Relaxed structures from a DFT study of interstitial P in La2O3 (Ia-3)

They can include metastable forms and reference structures, such as a clean host or a free molecule. Learned potentials proposed many of the starting structures, and made any amorphous part.

A periodic cell (La64O96P, charge +1), relaxed in r2SCAN:
161
Lattice="-11.3787 -11.3787 0 -11.3787 0 -11.3787 0 -11.3787 -11.3787" pbc="T T T"
O -12.942 -12.856 -21.6
O -15.906 -15.477 -21.3
O -18.519 -18.214 -21.178
La -14.558 -17.059 -19.905
La -13.887 -11.384 -19.911
P -10.557 -11.545 -19.762
La -11.478 -8.474 -19.685
La -17.09 -14.217 -19.596
O -9.763 -10.192 -19.179
O -18.552 -15.915 -18.653
O -15.648 -12.53 -18.658
O -18.105 -21.14 -18.504
O -15.891 -18.635 -18.541
O -12.735 -13.137 -18.464
O -21.191 -18.595 -18.251
O -15.535 -15.627 -18.23
O -12.942 -9.932 -18.216
La -14.225 -19.583 -17.068
La -17.094 -17.085 -17.086
La -19.916 -14.548 -17.071
La -8.491 -8.855 -17.091
La -11.361 -5.704 -17.063
La -14.325 -13.96 -17.025
La -11.477 -11.51 -16.992
O -15.45 -21.293 -15.872
O -18.712 -18.565 -15.933
O -12.976 -15.633 -15.888
O -9.826 -12.863 -15.901
O -15.49 -9.909 -15.926
O -10.217 -9.829 -15.733
O -12.562 -18.655 -15.604
O -18.222 -15.496 -15.608
O -15.961 -12.93 -15.584
O -12.536 -7.276 -15.614
O -15.639 -18.233 -15.489
O -21.287 -15.907 -15.481
O -9.913 -15.917 -15.489
O -12.849 -12.566 -15.467
O -7.153 -10.214 -15.506
La -17.08 -19.916 -14.548
La -11.379 -14.272 -14.536
La -19.59 -17.059 -14.23
La -13.932 -17.068 -14.223
La -14.552 -11.359 -14.248
La -8.855 -11.398 -14.248
La -3.162 -11.389 -14.2
La -13.878 -5.689 -14.229
La -11.385 -19.877 -13.899
La -17.08 -14.211 -13.902
La -5.687 -14.229 -13.902
La -11.361 -8.539 -13.935
O -12.86 -21.565 -12.991
O -9.906 -18.215 -12.963
O -15.638 -15.897 -12.961
O -18.534 -12.524 -12.956
O -7.154 -12.543 -12.99
O -12.817 -10.208 -12.998
O -9.909 -6.846 -12.98
O -10.22 -12.973 -12.856
O -15.862 -9.777 -12.865
O -4.588 -9.823 -12.866
O -12.556 -15.484 -12.839
O -21.613 -12.93 -12.769
O -6.85 -7.252 -12.847
O -12.534 -4.102 -12.838
O -12.978 -18.5 -12.559
O -15.452 -12.837 -12.575
O -9.781 -9.917 -12.596
O -12.914 -7.146 -12.554
O -18.714 -15.56 -12.525
O -7.262 -15.603 -12.546
O -4.101 -12.849 -12.523
La -11.482 -22.649 -11.406
La -8.521 -19.589 -11.372
La -11.381 -17.061 -11.391
La -14.222 -14.553 -11.379
La -19.886 -13.865 -11.398
La -8.534 -13.896 -11.391
La -16.984 -11.358 -11.447
La -11.367 -11.387 -11.4
La -5.702 -11.387 -11.373
La -14.17 -8.848 -11.401
La -2.942 -8.799 -11.429
La -8.539 -8.207 -11.388
La -11.355 -5.669 -11.403
La -5.719 -5.664 -11.364
La -14.228 -3.173 -11.385
O -18.51 -9.887 -10.274
O -9.788 -15.605 -10.222
O -12.955 -12.845 -10.23
O -7.298 -9.913 -10.227
O -15.447 -7.137 -10.239
O -4.161 -7.128 -10.222
O -9.82 -4.103 -10.176
O -1.327 -9.616 -10.017
O -10.232 -18.64 -9.937
O -15.888 -15.499 -9.909
O -18.121 -13.005 -9.945
O -6.869 -12.969 -9.924
O -12.508 -9.792 -9.936
O -10.219 -7.238 -9.931
O -12.84 -15.915 -9.797
O -9.921 -12.54 -9.812
O -15.563 -10.215 -9.814
O -4.26 -10.224 -9.789
O -7.178 -6.84 -9.805
O -12.839 -4.553 -9.78
O -9.767 -0.695 -9.76
La -11.371 -14.229 -8.868
La -16.992 -8.477 -8.908
La -5.714 -8.539 -8.86
La -11.489 -2.943 -8.764
La -8.87 -17.078 -8.542
La -19.084 -11.394 -8.517
La -13.871 -11.378 -8.541
La -8.224 -11.377 -8.543
La -8.869 -5.68 -8.536
La -3.174 -5.706 -8.542
La -11.374 -8.527 -8.212
La -5.608 -2.906 -8.168
O -15.567 -12.538 -7.268
O -9.925 -10.215 -7.273
O -12.841 -6.844 -7.272
O -1.47 -6.84 -7.28
O -7.152 -4.534 -7.28
O -10.217 -15.505 -7.153
O -6.872 -9.789 -7.155
O -4.532 -7.285 -7.153
O -12.51 -12.961 -7.149
O -10.251 -4.144 -7.145
O -7.3 -12.842 -6.859
O -12.958 -9.907 -6.853
O -9.79 -7.154 -6.86
O -4.073 -4.244 -6.839
O -7.128 -1.5 -6.774
La -14.172 -13.906 -5.683
La -11.37 -11.369 -5.682
La -5.714 -11.37 -5.7
La -8.54 -8.86 -5.691
La -2.848 -8.211 -5.689
La -11.384 -5.713 -5.671
La -5.692 -5.698 -5.683
La -8.544 -3.158 -5.711
La -5.595 -0.018 -5.613
O -9.783 -12.835 -4.497
O -7.269 -7.148 -4.532
O -1.553 -4.229 -4.523
O -10.226 -9.778 -4.22
O -6.854 -4.094 -4.241
O -4.476 -1.603 -4.209
O -12.821 -12.544 -4.09
O -7.165 -10.204 -4.089
O -4.221 -6.845 -4.107
La -11.361 -14.216 -3.156
La -5.69 -8.524 -3.18
La -8.199 -5.684 -2.851
La -8.878 -11.348 -2.83
O -4.218 -4.53 -1.595
O -6.848 -7.276 -1.462
O -9.828 -9.885 -1.149
La -5.685 -5.675 -0.018

A periodic cell (La64O96P, charge +3), relaxed in r2SCAN:
161
Lattice="-11.3787 -11.3787 0 -11.3787 0 -11.3787 0 -11.3787 -11.3787" pbc="T T T"
P -21.765 -21.763 -21.764
O -13.06 -12.956 -21.569
O -15.949 -15.529 -21.256
O -18.541 -18.227 -21.154
La -14.54 -17.076 -19.859
La -13.866 -11.433 -19.861
La -17.038 -14.204 -19.557
La -11.25 -8.489 -19.513
O -18.498 -15.879 -18.633
O -15.541 -12.504 -18.647
O -18.228 -21.154 -18.541
O -15.881 -18.633 -18.498
O -12.5 -12.955 -18.518
O -9.867 -10.226 -18.545
O -12.916 -9.891 -18.325
O -21.155 -18.54 -18.227
O -15.454 -15.582 -18.2
La -19.86 -14.54 -17.076
La -5.717 -11.369 -17.078
La -14.206 -19.558 -17.038
La -17.039 -17.038 -17.039
La -11.354 -17.049 -17.028
La -14.192 -13.889 -17.021
La -17.029 -11.352 -17.049
La -11.346 -11.356 -17.01
La -8.51 -8.841 -17.002
O -15.531 -21.257 -15.949
O -18.634 -18.497 -15.88
O -12.942 -15.591 -15.873
O -9.772 -12.816 -15.869
O -15.446 -9.895 -15.898
O -18.199 -15.453 -15.583
O -15.874 -12.941 -15.591
O -10.197 -9.77 -15.559
O -12.526 -7.268 -15.604
O -12.505 -18.647 -15.54
O -15.584 -18.2 -15.454
O -21.257 -15.949 -15.53
O -12.813 -12.522 -15.456
O -7.14 -10.19 -15.466
O -9.897 -15.899 -15.445
La -17.077 -19.859 -14.54
La -11.349 -14.198 -14.51
La -3.304 -11.351 -14.323
La -19.558 -17.037 -14.206
La -13.891 -17.022 -14.191
La -8.831 -11.352 -14.178
La -14.51 -11.346 -14.198
La -13.888 -5.696 -14.239
La -11.435 -19.862 -13.865
La -17.021 -14.191 -13.889
La -5.698 -14.238 -13.886
La -11.346 -8.501 -13.866
O -12.958 -21.57 -13.059
O -21.569 -13.059 -12.957
O -18.519 -12.499 -12.956
O -9.894 -18.325 -12.913
O -15.592 -15.874 -12.941
O -7.078 -12.516 -12.931
O -12.806 -10.175 -12.933
O -9.889 -6.796 -12.927
O -12.523 -15.457 -12.812
O -10.176 -12.934 -12.805
O -15.87 -9.77 -12.816
O -4.534 -9.73 -12.816
O -6.838 -7.224 -12.816
O -12.514 -3.961 -12.815
O -12.956 -18.519 -12.499
O -7.27 -15.603 -12.523
O -18.648 -15.54 -12.504
O -15.456 -12.813 -12.523
O -3.965 -12.814 -12.513
O -9.757 -9.876 -12.503
O -12.932 -7.076 -12.518
La -17.05 -17.028 -11.352
La -19.862 -13.865 -11.435
La -17.009 -11.347 -11.357
La -14.178 -8.829 -11.354
La -2.892 -8.823 -11.435
La -17.078 -5.714 -11.368
La -11.34 -5.642 -11.38
La -14.324 -3.302 -11.35
La -11.358 -17.01 -11.343
La -14.198 -14.511 -11.348
La -8.502 -13.865 -11.345
La -5.644 -11.379 -11.339
La -11.345 -11.345 -11.346
La -8.501 -8.173 -11.346
La -8.49 -19.513 -11.248
O -9.772 -15.557 -10.196
O -12.934 -12.805 -10.176
O -0.591 -10.153 -10.185
O -18.544 -9.867 -10.227
O -7.195 -9.896 -10.193
O -15.466 -7.139 -10.19
O -4.073 -7.135 -10.238
O -9.805 -4.053 -10.172
O -10.186 -0.59 -10.154
O -10.227 -18.544 -9.866
O -15.9 -15.444 -9.896
O -18.327 -12.914 -9.893
O -6.797 -12.926 -9.888
O -12.502 -9.757 -9.878
O -10.194 -7.193 -9.897
O -12.818 -15.868 -9.77
O -9.878 -12.502 -9.757
O -15.558 -10.197 -9.771
O -4.055 -10.172 -9.804
O -7.121 -6.817 -9.751
O -12.816 -4.533 -9.732
La -11.354 -14.177 -8.829
La -17.001 -8.51 -8.842
La -5.651 -8.503 -8.844
La -11.437 -2.891 -8.823
La -8.842 -17 -8.509
La -13.865 -11.345 -8.502
La -8.175 -11.345 -8.499
La -19.515 -11.248 -8.491
La -3.153 -5.653 -8.522
La -8.845 -5.648 -8.505
La -11.346 -8.499 -8.174
La -5.704 -2.82 -8.197
O -15.605 -12.523 -7.269
O -1.425 -6.849 -7.295
O -9.897 -10.193 -7.193
O -12.817 -6.837 -7.224
O -7.151 -4.493 -7.239
O -10.191 -15.465 -7.139
O -12.518 -12.93 -7.077
O -6.819 -9.75 -7.12
O -4.498 -7.239 -7.149
O -10.239 -4.072 -7.135
O -7.297 -1.423 -6.851
O -7.225 -12.816 -6.838
O -12.927 -9.888 -6.796
O -9.752 -7.119 -6.819
O -4.102 -4.193 -6.841
La -11.37 -17.077 -5.715
La -14.24 -13.886 -5.697
La -2.824 -8.195 -5.703
La -5.678 -5.673 -5.674
La -8.526 -3.148 -5.654
La -11.381 -11.338 -5.642
La -8.505 -8.843 -5.648
O -1.586 -4.242 -4.564
O -9.732 -12.816 -4.534
O -7.242 -7.148 -4.494
O -6.843 -4.099 -4.194
O -4.564 -1.585 -4.242
O -7.136 -10.237 -4.073
O -10.172 -9.804 -4.054
O -4.197 -6.84 -4.1
O -12.815 -12.513 -3.961
La -11.351 -14.323 -3.303
La -5.655 -8.523 -3.149
La -8.823 -11.436 -2.892
La -8.199 -5.702 -2.82
O -4.243 -4.562 -1.585
O -6.85 -7.294 -1.423
La -0.669 -0.669 -0.669
O -10.154 -10.184 -0.591

A periodic cell (La64O96P, charge +5), relaxed in r2SCAN:
161
Lattice="-11.3787 -11.3787 0 -11.3787 0 -11.3787 0 -11.3787 -11.3787" pbc="T T T"
O -12.962 -12.895 -21.54
O -15.896 -15.522 -21.292
O -18.54 -18.25 -21.195
O -11.681 -10.448 -20.799
La -14.542 -17.122 -19.918
La -14.011 -11.381 -19.914
P -10.837 -11.38 -19.912
La -17.046 -14.259 -19.607
La -11.405 -8.248 -19.522
O -11.681 -12.314 -19.026
O -9.971 -10.501 -18.986
O -18.496 -15.916 -18.677
O -15.419 -12.612 -18.626
O -18.162 -21.153 -18.521
O -15.873 -18.668 -18.543
O -12.962 -9.865 -18.287
O -21.169 -18.63 -18.25
O -15.467 -15.632 -18.215
La -14.178 -19.597 -17.073
La -17.041 -17.09 -17.086
La -19.858 -14.542 -17.07
La -22.715 -17.028 -17.004
La -8.39 -8.82 -17.02
La -14.357 -14.02 -16.926
La -11.464 -11.212 -16.76
O -15.431 -21.297 -15.871
O -18.647 -18.549 -15.925
O -12.95 -15.609 -15.914
O -9.857 -12.747 -15.935
O -15.444 -9.923 -15.921
O -10.14 -9.716 -15.657
O -12.514 -18.666 -15.587
O -18.179 -15.508 -15.611
O -15.903 -13.011 -15.609
O -12.871 -12.573 -15.594
O -12.511 -7.287 -15.61
O -15.585 -18.222 -15.491
O -21.24 -15.913 -15.475
O -9.896 -15.869 -15.482
O -7.107 -10.192 -15.491
La -17.029 -19.888 -14.553
La -11.345 -14.236 -14.548
La -19.542 -17.069 -14.222
La -13.878 -17.068 -14.225
La -14.533 -11.358 -14.217
La -8.79 -11.379 -14.196
La -3.157 -11.405 -14.231
La -13.878 -5.69 -14.225
La -11.344 -19.901 -13.899
La -17.026 -14.25 -13.897
La -5.67 -14.243 -13.906
La -11.328 -8.503 -13.88
O -9.896 -18.267 -12.967
O -15.582 -15.916 -12.957
O -18.485 -12.569 -12.96
O -7.1 -12.522 -12.961
O -12.774 -10.239 -13.039
O -9.858 -6.846 -12.968
O -12.871 -21.565 -12.854
O -12.513 -15.472 -12.861
O -10.161 -12.968 -12.866
O -15.841 -9.797 -12.865
O -21.518 -13.042 -12.79
O -4.527 -9.75 -12.842
O -6.797 -7.249 -12.837
O -12.511 -4.094 -12.838
O -7.247 -15.61 -12.553
O -15.432 -12.84 -12.575
O -9.728 -9.918 -12.561
O -12.903 -7.155 -12.555
O -12.951 -18.529 -12.537
O -18.642 -15.588 -12.522
O -4.067 -12.838 -12.526
La -2.98 -8.741 -11.525
La -8.537 -19.619 -11.378
La -17.039 -17.046 -11.36
La -11.343 -17.022 -11.409
La -14.178 -14.539 -11.378
La -19.767 -13.939 -11.427
La -8.497 -13.901 -11.375
La -16.965 -11.364 -11.443
La -11.328 -11.389 -11.382
La -5.676 -11.402 -11.389
La -14.159 -8.866 -11.388
La -8.472 -8.217 -11.377
La -11.336 -5.732 -11.443
La -14.246 -3.217 -11.396
O -18.548 -9.915 -10.267
O -9.743 -15.613 -10.215
O -12.91 -12.844 -10.217
O -7.188 -9.914 -10.206
O -15.454 -7.172 -10.245
O -4.086 -7.128 -10.235
O -9.79 -4.13 -10.199
O -10.287 -18.656 -9.918
O -15.872 -15.469 -9.906
O -18.163 -12.982 -9.927
O -6.78 -12.955 -9.919
O -12.487 -9.79 -9.942
O -10.157 -7.247 -9.933
O -12.801 -15.909 -9.807
O -9.865 -12.546 -9.803
O -15.561 -10.229 -9.813
O -4.038 -10.149 -9.825
O -7.112 -6.843 -9.768
O -12.836 -4.635 -9.83
O -9.971 -0.88 -9.461
La -11.336 -14.221 -8.85
La -16.988 -8.493 -8.912
La -11.404 -3.133 -8.927
La -5.661 -8.501 -8.841
La -8.812 -17.038 -8.555
La -19.121 -11.378 -8.534
La -13.846 -11.379 -8.537
La -8.166 -11.38 -8.533
La -8.81 -5.72 -8.516
La -3.16 -5.637 -8.533
La -11.337 -8.536 -8.22
La -5.611 -2.886 -8.158
O -15.56 -12.531 -7.258
O -9.866 -10.213 -7.268
O -12.802 -6.847 -7.265
O -7.161 -4.508 -7.254
O -4.514 -7.237 -7.157
O -1.456 -6.744 -7.241
O -10.287 -4.104 -7.153
O -10.16 -15.514 -7.137
O -12.489 -12.967 -7.13
O -6.777 -9.802 -7.149
O -7.188 -12.845 -6.86
O -12.91 -9.913 -6.855
O -9.742 -7.146 -6.854
O -4.075 -4.208 -6.828
O -7.168 -1.464 -6.804
La -14.16 -13.893 -5.683
La -11.331 -11.368 -5.688
La -5.672 -11.355 -5.681
La -8.498 -8.861 -5.694
La -2.867 -8.165 -5.674
La -11.342 -5.738 -5.661
La -5.689 -5.672 -5.667
La -8.537 -3.139 -5.694
La -16.961 -11.393 -5.629
O -9.732 -12.842 -4.506
O -7.247 -7.149 -4.521
O -1.526 -4.224 -4.516
O -10.162 -9.793 -4.202
O -6.864 -4.07 -4.237
O -4.463 -1.585 -4.207
O -7.1 -10.238 -4.109
O -4.214 -6.84 -4.098
O -12.775 -12.518 -4.031
La -11.33 -14.255 -3.187
La -5.673 -8.516 -3.166
La -8.792 -11.38 -2.872
La -8.194 -5.69 -2.848
O -4.213 -4.542 -1.595
O -6.864 -7.308 -1.457
O -9.856 -10.013 -1.134
La -11.464 -11.546 -0.309
La -5.691 -5.709 -0.027

A periodic cell (La64O96P, charge -2, atomic moments summing to 0.6 μB), relaxed in r2SCAN:
161
Lattice="-11.3787 -11.3787 0 -11.3787 0 -11.3787 0 -11.3787 -11.3787" pbc="T T T"
O -12.952 -12.854 -21.611
O -15.883 -15.501 -21.305
O -18.541 -18.196 -21.195
La -14.576 -17.05 -19.911
La -13.863 -11.387 -19.919
La -16.996 -14.275 -19.563
La -11.361 -8.535 -19.581
O -15.565 -12.525 -18.652
O -9.959 -10.234 -18.65
O -18.405 -21.141 -18.55
O -15.998 -18.435 -18.556
O -18.524 -15.885 -18.643
O -12.508 -12.973 -18.532
O -21.179 -18.523 -18.229
O -15.455 -15.549 -18.211
O -12.96 -9.92 -18.228
La -14.363 -19.676 -17.171
La -19.911 -14.521 -17.08
La -14.176 -13.893 -17.056
La -11.362 -11.378 -17.06
La -11.389 -17.091 -17.024
La -17.062 -17.028 -17.028
La -17.006 -11.396 -17.047
La -8.54 -8.85 -17.045
O -18.655 -18.5 -15.887
O -12.94 -15.6 -15.889
O -9.775 -12.84 -15.902
O -15.447 -9.93 -15.915
O -15.451 -21.26 -15.723
O -12.486 -18.622 -15.557
O -18.25 -15.434 -15.583
O -15.871 -12.969 -15.602
O -10.229 -9.81 -15.589
O -12.524 -7.296 -15.614
O -15.622 -18.208 -15.464
O -21.281 -15.928 -15.489
O -9.892 -15.9 -15.462
O -12.815 -12.546 -15.477
O -7.14 -10.163 -15.486
La -17.062 -19.904 -14.523
La -11.35 -14.207 -14.518
La -19.571 -17.058 -14.213
La -13.871 -17.09 -14.224
La -14.511 -11.393 -14.201
La -8.839 -11.364 -14.22
La -3.159 -11.383 -14.214
La -13.895 -5.71 -14.231
La -11.352 -19.895 -13.903
La -17.037 -14.235 -13.886
La -5.667 -14.229 -13.939
La -11.365 -8.542 -13.88
O -12.798 -21.588 -12.966
O -18.538 -12.576 -13.013
O -7.114 -12.548 -13.004
O -9.895 -6.841 -12.96
O -9.89 -18.218 -12.946
O -15.576 -15.915 -12.95
O -12.808 -10.223 -12.948
O -15.949 -9.844 -12.935
O -12.51 -15.478 -12.82
O -21.595 -12.977 -12.841
O -10.211 -12.919 -12.835
O -4.488 -9.776 -12.8
O -6.842 -7.259 -12.812
O -12.532 -4.115 -12.842
O -7.255 -15.638 -12.586
O -15.459 -12.861 -12.555
O -4.072 -12.868 -12.558
O -12.94 -7.133 -12.573
O -12.928 -18.533 -12.52
O -18.621 -15.609 -12.519
O -9.759 -9.882 -12.528
La -5.606 -11.388 -11.453
La -17.03 -17.054 -11.381
La -19.902 -13.904 -11.385
La -8.515 -13.93 -11.434
La -22.731 -11.387 -11.39
La -17.082 -11.39 -11.404
La -2.792 -8.859 -11.378
La -14.291 -8.845 -11.446
La -8.514 -8.204 -11.357
La -17.069 -5.723 -11.359
La -11.368 -5.685 -11.399
La -14.214 -3.192 -11.391
La -8.49 -19.59 -11.339
La -11.353 -17.04 -11.343
La -14.164 -14.506 -11.343
La -11.333 -11.272 -11.226
O -7.134 -9.9 -10.313
O -9.767 -15.611 -10.219
O -12.886 -12.795 -10.228
O -18.644 -9.944 -10.215
O -15.476 -7.158 -10.212
O -4.062 -7.151 -10.217
O -9.774 -4.227 -10.217
O -6.7 -13.057 -10.003
O -15.59 -10.311 -9.996
O -10.21 -18.659 -9.905
O -15.87 -15.488 -9.921
O -18.241 -12.989 -9.941
O -9.703 -12.629 -9.887
O -1.125 -9.806 -9.918
O -12.722 -9.554 -9.944
O -10.21 -7.22 -9.936
O -4.183 -10.233 -9.79
O -7.124 -6.842 -9.769
O -12.818 -4.532 -9.811
O -9.924 -1.178 -9.804
O -12.806 -15.854 -9.748
La -5.63 -8.517 -8.892
La -11.364 -2.862 -8.864
La -11.352 -14.088 -8.783
La -7.815 -11.481 -8.654
La -16.925 -8.666 -8.736
La -8.838 -17.063 -8.538
La -19.601 -11.381 -8.529
La -8.863 -5.696 -8.527
La -3.134 -5.67 -8.538
La -13.986 -11.216 -8.389
La -11.528 -8.374 -8.296
P -10.458 -11.012 -8.195
La -5.705 -2.861 -8.222
O -15.605 -12.714 -7.316
O -1.452 -6.854 -7.278
O -7.168 -4.56 -7.26
O -15.524 -9.847 -7.203
O -6.847 -9.799 -7.175
O -4.509 -7.304 -7.163
O -12.894 -6.762 -7.248
O -10.208 -15.467 -7.141
O -10.202 -4.12 -7.143
O -12.683 -13.075 -7.018
O -9.81 -7.225 -6.872
O -7.269 -1.463 -6.888
O -7.146 -12.883 -6.828
O -4.133 -4.315 -6.844
O -12.746 -9.803 -6.678
La -16.909 -11.218 -5.847
La -11.364 -17.064 -5.7
La -14.296 -13.979 -5.662
La -8.506 -8.868 -5.691
La -2.824 -8.211 -5.695
La -5.7 -5.729 -5.723
La -8.507 -3.158 -5.69
La -11.503 -11.462 -5.569
O -7.322 -7.212 -4.568
O -9.801 -12.865 -4.488
O -1.572 -4.278 -4.509
O -10.168 -9.804 -4.277
O -6.822 -4.143 -4.248
O -4.535 -1.541 -4.23
O -7.141 -10.234 -4.141
O -4.237 -6.868 -4.114
O -12.857 -12.615 -4.025
La -11.365 -14.274 -3.157
La -5.683 -8.561 -3.193
La -8.853 -11.393 -2.854
La -8.197 -5.708 -2.844
O -4.213 -4.539 -1.598
O -6.823 -7.301 -1.478
O -9.76 -9.927 -1.169

A periodic cell (La64O96P, atomic moments summing to 0.7 μB), relaxed in r2SCAN with forces of up to 0.14 eV/Å left:
161
Lattice="-11.3787 -11.3787 0 -11.3787 0 -11.3787 0 -11.3787 -11.3787" pbc="T T T"
O -12.98 -12.823 -21.606
O -15.916 -15.473 -21.298
O -18.527 -18.215 -21.173
P -10.517 -11.444 -19.98
La -14.561 -17.05 -19.902
La -13.924 -11.383 -19.915
La -11.415 -8.532 -19.655
La -17.099 -14.219 -19.59
O -15.673 -12.525 -18.658
O -18.557 -15.911 -18.648
O -9.876 -10.144 -18.589
O -18.134 -21.147 -18.503
O -15.9 -18.637 -18.531
O -12.753 -13.146 -18.476
O -21.18 -18.53 -18.234
O -15.539 -15.621 -18.23
O -12.96 -9.952 -18.233
La -14.232 -19.579 -17.062
La -17.098 -17.077 -17.075
La -11.391 -17.073 -17.054
La -19.929 -14.554 -17.069
La -11.411 -11.482 -17.098
La -11.381 -5.705 -17.076
La -14.312 -13.939 -17.03
La -8.548 -8.86 -17.046
O -15.468 -21.294 -15.879
O -18.683 -18.536 -15.9
O -12.981 -15.628 -15.889
O -9.81 -12.869 -15.913
O -15.496 -9.911 -15.92
O -12.557 -18.651 -15.605
O -18.234 -15.486 -15.606
O -15.971 -12.928 -15.58
O -10.24 -9.83 -15.617
O -12.545 -7.28 -15.613
O -15.629 -18.23 -15.485
O -21.302 -15.91 -15.481
O -9.916 -15.916 -15.485
O -12.855 -12.556 -15.474
O -7.159 -10.219 -15.478
La -11.396 -14.24 -14.552
La -17.087 -19.911 -14.542
La -19.6 -17.067 -14.225
La -13.923 -17.063 -14.219
La -14.551 -11.371 -14.247
La -8.884 -11.391 -14.235
La -3.174 -11.387 -14.2
La -13.892 -5.692 -14.228
La -11.391 -19.882 -13.902
La -17.085 -14.218 -13.898
La -5.694 -14.231 -13.891
La -11.381 -8.547 -13.913
O -12.862 -21.565 -12.989
O -9.916 -18.219 -12.959
O -15.635 -15.905 -12.956
O -7.17 -12.554 -12.977
O -18.542 -12.536 -12.956
O -12.845 -10.216 -12.969
O -9.924 -6.854 -12.971
O -15.889 -9.784 -12.855
O -4.589 -9.828 -12.861
O -12.553 -15.481 -12.838
O -10.234 -12.973 -12.847
O -21.613 -12.939 -12.826
O -6.856 -7.262 -12.836
O -12.541 -4.107 -12.841
O -12.979 -18.504 -12.556
O -15.471 -12.841 -12.557
O -18.692 -15.584 -12.537
O -7.277 -15.608 -12.541
O -4.117 -12.849 -12.527
O -9.804 -9.924 -12.548
O -12.959 -7.154 -12.549
La -11.457 -22.654 -11.398
La -8.537 -19.588 -11.369
La -11.39 -17.066 -11.382
La -5.693 -17.056 -11.387
La -14.23 -14.557 -11.38
La -19.921 -13.896 -11.392
La -8.549 -13.9 -11.385
La -17.023 -11.368 -11.428
La -11.391 -11.389 -11.389
La -5.719 -11.386 -11.375
La -14.201 -8.856 -11.387
La -2.936 -8.809 -11.41
La -8.55 -8.21 -11.384
La -11.381 -5.688 -11.384
La -5.727 -5.673 -11.362
La -14.227 -3.17 -11.381
O -18.559 -9.886 -10.253
O -9.807 -15.603 -10.223
O -12.978 -12.847 -10.216
O -7.311 -9.918 -10.218
O -15.468 -7.138 -10.224
O -4.167 -7.132 -10.217
O -9.809 -4.222 -10.213
O -1.371 -9.628 -9.985
O -10.223 -18.644 -9.926
O -15.903 -15.493 -9.909
O -18.168 -12.976 -9.922
O -6.883 -12.97 -9.918
O -12.534 -9.799 -9.919
O -10.235 -7.275 -9.919
O -12.851 -15.918 -9.794
O -9.935 -12.541 -9.802
O -15.589 -10.218 -9.803
O -4.293 -10.232 -9.788
O -7.182 -6.851 -9.795
O -12.859 -4.542 -9.793
O -9.94 -1.216 -9.828
La -11.387 -14.228 -8.866
La -17.015 -8.484 -8.886
La -5.721 -8.543 -8.856
La -11.457 -2.9 -8.786
La -8.877 -17.067 -8.536
La -19.212 -11.353 -8.502
La -13.892 -11.379 -8.53
La -8.233 -11.383 -8.535
La -8.879 -5.694 -8.534
La -3.175 -5.718 -8.54
La -11.393 -8.531 -8.203
La -5.643 -2.888 -8.179
O -15.586 -12.544 -7.259
O -9.936 -10.219 -7.27
O -1.469 -6.863 -7.285
O -12.851 -6.839 -7.268
O -7.15 -4.542 -7.276
O -10.235 -15.488 -7.154
O -4.535 -7.29 -7.15
O -12.531 -12.962 -7.146
O -6.886 -9.788 -7.15
O -10.232 -4.123 -7.144
O -7.31 -12.843 -6.85
O -12.975 -9.91 -6.843
O -9.808 -7.157 -6.847
O -4.085 -4.245 -6.846
O -7.178 -1.486 -6.796
La -14.196 -13.907 -5.679
La -11.387 -11.374 -5.68
La -5.72 -11.372 -5.695
La -8.552 -8.858 -5.684
La -2.842 -8.224 -5.699
La -5.686 -5.703 -5.684
La -8.535 -3.175 -5.697
La -5.636 -0.012 -5.624
O -9.799 -12.838 -4.517
O -7.276 -7.15 -4.533
O -1.576 -4.231 -4.526
O -10.236 -9.786 -4.221
O -6.851 -4.107 -4.232
O -4.504 -1.599 -4.209
O -12.84 -12.542 -4.094
O -7.173 -10.206 -4.092
O -4.224 -6.855 -4.108
La -11.379 -14.219 -3.162
La -5.695 -8.53 -3.179
La -8.883 -11.367 -2.834
La -8.207 -5.691 -2.847
O -4.228 -4.533 -1.589
O -6.853 -7.275 -1.461
O -9.822 -9.896 -1.156
